crystal; symmetry; case; experimental value; method; remark; result
zinc blende AlAs; F4̄3m; under biaxial strain of -1.5% in the (110) plane; unstrained AlAs (zinc blende, F-43m): highest zone-centre phonon = 363 cm⁻¹ (Raman); PBEsol; without LO-TO splitting; highest optical phonon frequency at Γ 364 cm-1
Bi-I; -; -; -; LDA+SOC; doubtful; density of states N(E) averaged over approximately EF ± 0.4 eV 0.233 states/eV per atom